First-principles data

SCAN0 gives cubic ordered Zn0.25Cd0.75Se [P-43m] a calculated bandgap energy of 2.5 eV.
DD-PBE0 gives 1T-HfSe2 [P-3m1] (+1.6% uniaxial strain along [1-100], other dimensions held) a calculated bandgap energy of 1.1 eV. As measured, unstrained HfSe2 (P-3m1) has a band gap of 1.1 eV.
revM06 predicts that NbRhSn [F-43m] has a calculated bandgap energy of 2.8 eV.
HSE03 gives tetragonal NiCu8 [I4/mmm] a calculated bandgap energy of 0.0 eV.
HSE06 gives cubic V6GaSb [Pm-3] (on the lattice of V6SnSb) a calculated bandgap energy of 0.0 eV.
PBE0 predicts that monoclinic ZrO2 [P21/c] has a calculated bandgap energy of 6.0 eV. Experiment gives ZrO2 (P21/c) a band gap of 5.5 eV.
HISS predicts that YSO [Cmce] (on the lattice of LaSO) has a calculated bandgap energy of 2.6 eV.
DD-r2SCANH predicts that rhombohedral BaCaS2O8 [R-3] has a calculated bandgap energy of 10.4 eV.